## monoclinic C13H9ClOS [P21]
r2SCAN+rVV10 results
average volume per atom: 10.8 Å^3/atom

## triclinic TlPdTc2O8 [P-1]
r2SCAN results
average volume per atom: 16.8 Å^3/atom

## rhombohedral Y8AsP3Te4 [R-3m]
r2SCAN+rVV10 results
average volume per atom: 25.9 Å^3/atom

## tetragonal Ru2Ga3 [I4/mmm]
r2SCAN results
average volume per atom: 13.8 Å^3/atom

## trigonal KLiTeCl6 [P312]
r2SCAN+rVV10 results
average volume per atom: 28.1 Å^3/atom

## monoclinic Pd8AuGa2 [C2/m]
r2SCAN results
average volume per atom: 15.0 Å^3/atom

## cubic ordered Ta0.5Nb0.5W [F-43m]
r2SCAN results
average volume per atom: 16.8 Å^3/atom

## Ba2SrAu2 [P4/mbm]
r2SCAN results
average volume per atom: 36.0 Å^3/atom

## orthorhombic TiPd3Au2 [Cmmm]
r2SCAN results
average volume per atom: 15.7 Å^3/atom

## orthorhombic Mg2MnGa3 [Cmcm]
r2SCAN results
average volume per atom: 16.9 Å^3/atom

## tetragonal Y5ZnAl4 [P4/mmm]
r2SCAN results
average volume per atom: 23.2 Å^3/atom

## rhombohedral SrMg4AgZn2 [R-3m]
r2SCAN results
average volume per atom: 23.0 Å^3/atom

## monoclinic AcMnGeO5 [C2/c]
r2SCAN+U results
average volume per atom: 13.3 Å^3/atom

## orthorhombic BaRu2Ga3 [Cmcm]
r2SCAN results
average volume per atom: 19.7 Å^3/atom

## C16H13BrO2 [P21]
r2SCAN+rVV10 results
average volume per atom: 9.7 Å^3/atom

## MnNi2Pd6 [C2/m]
r2SCAN results
average volume per atom: 14.1 Å^3/atom

## hexagonal NiAuO2 [P63/mmc]
r2SCAN+U results
average volume per atom: 11.6 Å^3/atom

## rhombohedral HgIn2NpCl6 [R3]
r2SCAN+U results
average volume per atom: 37.0 Å^3/atom

## Ta2Nb4C3P3 [C2/c]
r2SCAN results
average volume per atom: 13.6 Å^3/atom

## monoclinic Co2S3 [P21/m]
r2SCAN results
average volume per atom: 15.0 Å^3/atom

## tetragonal ZrPd2Cu [I4/mmm]
r2SCAN results
average volume per atom: 15.5 Å^3/atom

## rhombohedral Ba2TiO3(TeO3) [R3]
r2SCAN results
average volume per atom: 15.2 Å^3/atom

## monoclinic CsHgZnCl5 [C2/c]
r2SCAN+rVV10 results
average volume per atom: 29.2 Å^3/atom

## Ti5GaGe3 [P63/mcm]
r2SCAN results
average volume per atom: 15.6 Å^3/atom

## cubic MgZn4Ge [F-43m]
r2SCAN results
average volume per atom: 16.3 Å^3/atom

## monoclinic C14H18BrF2NO3 [P21]
r2SCAN+rVV10 results
average volume per atom: 9.7 Å^3/atom

## monoclinic Mg8In2Bi [C2/m]
r2SCAN results
average volume per atom: 23.2 Å^3/atom

## tetragonal ordered SnSe0.2S0.8 [I4/mmm]
r2SCAN+rVV10 results
average volume per atom: 24.7 Å^3/atom

## orthorhombic FeNi [Pnma]
r2SCAN results
average volume per atom: 11.3 Å^3/atom
measured: FeNi (P4/mmm): volume 11.49 Å³/atom (diffraction)

## Sr3Y2PuN6 [C2/m]
r2SCAN results
average volume per atom: 16.1 Å^3/atom

## Sr3MgIr8 [R3m]
r2SCAN results
average volume per atom: 18.4 Å^3/atom

## orthorhombic NbV5W6 [Immm]
r2SCAN results
average volume per atom: 14.8 Å^3/atom